At the DFT (PBEsol) level, SrBaHf2O6 in P4/mmm (on the lattice of SrPbHf2O6) shows a mean NN distance of 2.211 Å and a Ba-site bond length averaged over the 12 nearest neighbours of 2.926 Å.

According to DFT (PBE), AgAu3InBi in P-6m2 (on the lattice of AgCu3InBi) has a mean NN distance of 2.727 Å and an Au-site bond distance averaged over the first neighbor shell of 2.938 Å.

According to DFT (PBEsol), MnTe in P6_3/mmc (+0.75% shear strain between [0001] and [1-100]) has a mean NN distance of 2.773 Å and a minimum distance from Mn to its nearest neighbors of 2.772 Å.

At the DFT (PBEsol) level, LiHg3 in P63/mmc (+3.6% biaxial strain in the (0001) plane, other dimensions held) shows a mean NN distance of 3.004 Å, a minimum distance from Li to its nearest neighbors of 3.004 Å and a distance from lithium to the furthest atom in its first coordination sphere of 3.234 Å.

According to DFT (PBE), a free-standing 2D crystal of Hf2TiS3Se3 has a mean NN distance of 2.524 Å, a distance between the outermost atomic planes of 2.998 Å, an a-axis lattice constant of 6.307 Å and a Hf-site bond length averaged over the 6 nearest neighbours of 2.612 Å.

At the rev-vdW-DF2 level, Sn4SSeTe6 in Pm (on the lattice of Mo4SSeTe6) shows a mean NN distance of 2.832 Å and a Sn-site bond length averaged over the 6 nearest neighbours of 3.003 Å.

At the DFT (PBEsol) level, a free-standing 2D crystal of ZrPI (+3% biaxial strain in its plane) shows a mean NN distance of 2.709 Å, a distance between the outermost atomic planes of 3.134 Å, a minimum distance from P to its nearest neighbors of 2.538 Å and a distance from phosphorus to the furthest atom in its first coordination sphere of 2.538 Å.

According to DFT (PBE), Cs2Au2Br3Cl3 in Fmm2 (-3.6% biaxial strain in the (100) plane, other dimensions held) (remark: doubtful) has a mean NN distance of 2.716 Å, a minimum distance from Au to its nearest neighbors of 2.363 Å and a distance from gold to the furthest atom in its first coordination sphere of 2.558 Å.

At the DFT (PBE) level, trigonal BaSi2 (+4.5% shear strain between [11-20] and [0001]) shows a mean NN distance of 2.702 Å, a minimum distance from Ba to its nearest neighbors of 3.243 Å and a distance from barium to the furthest atom in its first coordination sphere of 3.380 Å.

At the DFT (PBE) level, PtNi3GeSi3 in Pm (+1.6% biaxial strain in the (001) plane, other dimensions held) shows a mean NN distance of 2.360 Å, a minimum distance from Si to its nearest neighbors of 2.350 Å and a distance from silicon to the furthest atom in its first coordination sphere of 2.905 Å.

At the DFT (PBEsol) level, GeSi7 in Amm2 (+1% biaxial strain in the (100) plane, other dimensions held) shows a mean NN distance of 2.376 Å, a minimum distance from Si to its nearest neighbors of 2.369 Å and a distance from silicon to the furthest atom in its first coordination sphere of 2.416 Å.

At the DFT (PBE) level, L10 ZnPd in P4/mmm shows a mean NN distance of 2.673 Å, an a-axis lattice constant of 2.916 Å, a unit-cell edge length c of 3.402 Å and a Zn-site bond length averaged over the 12 nearest neighbours of 2.754 Å. As measured, it has a = 2.899, c = 3.346 Å (diffraction).

According to DFT (PBEsol), HfZr3O8 in Cmmm (on the lattice of HfTi3O8) has a mean NN distance of 1.979 Å and a Zr-site bond length averaged over the 6 nearest neighbours of 1.993 Å.

According to DFT (PBEsol), Ti3CuAl2 in P2/m (+4.5% shear strain between [001] and [010]) has a mean NN distance of 2.700 Å, a minimum distance from Cu to its nearest neighbors of 2.672 Å and a distance from copper to the furthest atom in its first coordination sphere of 2.863 Å.

At the DFT (PBE) level, RbCuAlN2 in P-4m2 (+1% biaxial strain in the (001) plane, other dimensions held) shows a mean NN distance of 2.210 Å, a minimum distance from Cu to its nearest neighbors of 1.990 Å and a distance from copper to the furthest atom in its first coordination sphere of 1.990 Å.

According to DFT (PBEsol), Ag2Sb2S3Te3 in Cm (on the lattice of Ag2P2S3Te3) has a mean NN distance of 2.551 Å and a Sb-site bond distance averaged over the first neighbor shell of 2.402 Å.

At the DFT (PBEsol) level, AlB3P4 in P-43m (+1.5% uniaxial strain along [111], other dimensions held) shows a mean NN distance of 2.056 Å, a minimum distance from P to its nearest neighbors of 2.029 Å and a distance from phosphorus to the furthest atom in its first coordination sphere of 2.246 Å.

At the DFT (PBEsol) level, a free-standing 2D crystal of In2STe2 shows a mean NN distance of 2.782 Å, a distance between the outermost atomic planes of 6.787 Å, an a-axis lattice constant of 4.035 Å and an In-site bond distance averaged over the first neighbor shell of 2.825 Å.

According to DFT (PBEsol), PbZrO2Se in P4/mmm (on the lattice of BaZrO2Se) has a mean NN distance of 2.413 Å and a Pb-site bond length averaged over the 12 nearest neighbours of 3.273 Å.

At the r2SCAN meta-GGA level, In2Ga3Al3N8 in Pm (-3% biaxial strain in the (001) plane, other dimensions held) shows a mean NN distance of 1.900 Å, a minimum distance from Al to its nearest neighbors of 1.841 Å and a distance from aluminum to the furthest atom in its first coordination sphere of 1.896 Å.

According to DFT (PBEsol), HfZr2Ti2N5 in R-3m (+2% uniaxial strain along [0001], other dimensions held) has a mean NN distance of 2.198 Å, a minimum distance from N to its nearest neighbors of 2.151 Å and a distance from nitrogen to the furthest atom in its first coordination sphere of 2.297 Å.

At the DFT (PBE) level, SmPtSi3 in I4mm (-1.5% biaxial strain in the (001) plane, other dimensions held) shows a mean NN distance of 2.537 Å, a minimum distance from Sm to its nearest neighbors of 3.116 Å and a distance from samarium to the furthest atom in its first coordination sphere of 3.409 Å.

According to DFT (PBEsol), WRu3O8 in C2/m (-4.5% biaxial strain in the (010) plane, other dimensions held) (remark: doubtful: the cells may differ in a second way, such as a distortion that only some of them made, so their differences needn't come from the stated change) has a mean NN distance of 1.896 Å, a minimum distance from O to its nearest neighbors of 1.882 Å and a distance from oxygen to the furthest atom in its first coordination sphere of 1.990 Å.

At the DFT (PBEsol) level, InSb3Se2Te4 in Cm (on the lattice of BiSb3Se2Te4) shows a mean NN distance of 2.902 Å and an In-site bond length averaged over the 6 nearest neighbours of 2.994 Å.